First-principles data

We ran GGA-PBEsol on Au₂InBi₂ (space group P2₁/m) and found that its distance from gold to the closest atom in its first coordination shell is 2.769 angstrom and its longest Au bond length in the first coordination shell is 3.340 angstrom. We ran mBJ on BaSc₂S₄O₁₂ (space group P1̄) and found that its theoretical VBM–CBM gap is 4.80 eV. When PdTi (space group Pm3̄m) (pressurized to 16 GPa) is calculated with WC, the near-Fermi-level density of states (DOS, window half-width ≈ 0.2 eV) is 1.446 states/eV per atom and the average electron speed at the Fermi level is 3.847 10⁵ m/s. We ran GGA-PBEsol on KTaO₃ (space group R3̄) and found that its compression modulus is 80 GPa. As measured, KTaO3 (Pm-3m) has a bulk modulus of 230 GPa. When PtPd3Ni4 (space group I4/mmm) is calculated with v2-sregTM, the near-Fermi-level density of states (DOS, window half-width ≈ 0.2 eV) is 1.270 states/eV per atom, the spin polarisation in the vicinity of the Fermi level is -72.51 % and the largest single-site spin moment (m_max) is 0.818 μB. When Pb₄Zn₃Se₇ (space group R3m) is calculated with r2SCAN meta-GGA, the near-Fermi-level density of states (DOS, window half-width ≈ 0.4 eV) is 0.056 states/eV per atom. When CaScZn₂Ge₂ (space group P3̄m1) is calculated with r2SCAN meta-GGA, the near-Fermi-level density of states (DOS, window half-width ≈ 0.2 eV) is 0.336 states/eV per atom. We ran PBEsol+DMFT on Hf₂MnAu₉ (space group P4/mmm) and found that its long-time d-shell moment in the paramagnet (maximum over sites) is 3.760 μB and its maximum instantaneous local moment of a d shell is 3.818 μB. When Ru₂Hf₂C₃ (space group C2/m) (uniaxial strain ∥ [001]: +2.25%, transverse dimensions constant) is calculated with SevenNet-l3i5 (machine-learned potential), the strain energy is 4.864 meV per atom and the σ (uniaxial, tension positive) is 5.245 GPa. When PbZn4S5 (space group I4/mmm) is calculated with r2SCAN meta-GGA, the volume is 18.6 Å^3/atom. When Rb₂Pb₃Te₅ (space group C2/m) is calculated with N12 (remark: doubtful: it includes the strain energy of another functional's geometry), the formation enthalpy is -0.42 eV per atom. We ran OFR2 on HfPt₂S₂Se₄ (space group P3m1) (-2.4% (0001) biaxial strain, out-of-plane dimension fixed) and found that its theoretical E_g (direct) is 1.056 eV. We ran rMS-RPBEl on CuV2O6 (space group P-1) (-2.4% biaxial strain in the (001) plane, other dimensions held) and found that its largest single-site spin moment (m_max) is 0.642 μB. Measurements on unstrained CuV2O6 (triclinic, P-1) find an ordered moment of 0.7 μB (for Cu, 0 K, powder neutron diffraction with NMR extrapolation). We ran WC on MgTiRh₄Zn₂ (space group I4̄m2) (remark: doubtful: it includes the strain energy of another functional's geometry) and found that its formation enthalpy is -0.64 eV per atom. When Nb3Mo2CrC2N4 (space group Cm) is calculated with r2SCAN meta-GGA, the near-Fermi-level density of states (DOS, window half-width ≈ 0.4 eV) is 0.363 states/eV per atom. When BaBe₂CdB₂O₆F₂ (space group P3̄) is calculated with r2SCAN meta-GGA, the formation enthalpy is -2.94 eV per atom.